DFT results

ZnAgSr₂ [No. 123] by HSE12 → density of states within about 0.2 eV of the Fermi energy 0.686 states/eV per atom, average v_F 5.709 10⁵ m/s
HfFe₂F₈ [No. 121], (110) face, film thickness 7.0 Å by HISS → calculated bandgap energy 5.52 eV
U₂SbN₂ [No. 139] by PBEsol → cell volume per atom 17.6 A^3/atom; vs experimental value: volume 18.67 Å³/atom (diffraction)
SnCuAg₂Se₄ [No. 121], (100) face, film thickness 8.5 Å by BEEF-vdW → workfunction 5.24 eV
Ga₄Pt₃PdLa₃ [No. 44] by PBEsol → B_0 102 GPa
ZnIrScY, (110) thin film, ~10 Å thick, outermost Sc replaced by Zr by HSE06 → calculated bandgap energy 0.00 eV
Hg₂Cd₅Zn₃Se₂Te₈ [No. 6] by Stillinger-Weber (force field) → speed of sound (shear waves, polycrystal) 1.803 km s⁻¹, Debye temperature from elastic wave velocities 191.6 K
Y₂SiS [No. 141], (101) face, film thickness 10.1 Å by r2SCAN → density of states within about 0.2 eV of the Fermi energy 0.228 states/eV per atom
MgCu2SiS4 [Pmn21], Br substituting for S (site 2 of 3), 1 in 16 by LDA → total magnetization of the cell 1 μ_B, maximum local spin moment 0.222 μ_B
AgTi₂Zr₃ [No. 123], (110) face, film thickness 6.5 Å by PBEsol+DMFT → calculated bandgap energy 0.00 eV
InTlKF₇ [No. 38] by PBE0 (remark: doubtful: it includes the strain energy of another functional's geometry) → energy of mixing ΔE_mix (reference states: KTl₂F₇ and KIn₂F₇, both in space group Cmmm) 4.275 meV/atom
hexagonal titanium diboride, N-on-B substitution, 1 in every 16 substituted by PBEsol → density of states within about 0.4 eV of the Fermi energy 0.249 states/eV per atom